Computed values

GeSi6C (R3m), +0.8% uniaxial strain along [1-100] by DFT-LDA -> volume 17.6 Å³/atom
Al5P3Se3 (Pmm2) by GGA-PBEsol -> volume 22.2 Å³/atom
VSn2S3Se3 (P3m1), P = 1 GPa by r²SCAN+rVV10 -> volume 22.3 Å³/atom
AlSnMn (P42/mmc) by HSE12s (remark: doubtful) -> volume 22.1 Å³/atom
Al4GaPAs4 (Imm2), P = 6 GPa by GGA-PBEsol -> volume 20.8 Å³/atom
SnTiS2Te2 (C2) by PET-OMat-S (machine-learned potential) -> volume 39.1 Å³/atom
Mg4STe3 (Cm) by GGA-PBEsol (remark: doubtful: two programs disagree under PBEsol) -> volume 30.3 Å³/atom
In2Zr6N (Fm-3m) by WC -> volume 19.7 Å³/atom
nickel digermanide (Fm-3m) by DFT-LDA -> volume 14.7 Å³/atom
CTe2 (Pa-3), at 6 GPa by rev-vdW-DF2 -> volume 26.8 Å³/atom
Lu2SrS2H4 (I4/mmm), -0.5% [100] uniaxial strain by CHGNet 0.3.0 (machine-learned potential) -> volume 14.5 Å³/atom
cinnabar (mercury sulfide) (P3221), under biaxial strain of -0.8% in the (11-20) plane by r²SCAN+D4+SOC -> volume 24.2 Å³/atom; vs expt.: unstrained HgS (P3221): volume 23.55 Å³/atom (diffraction)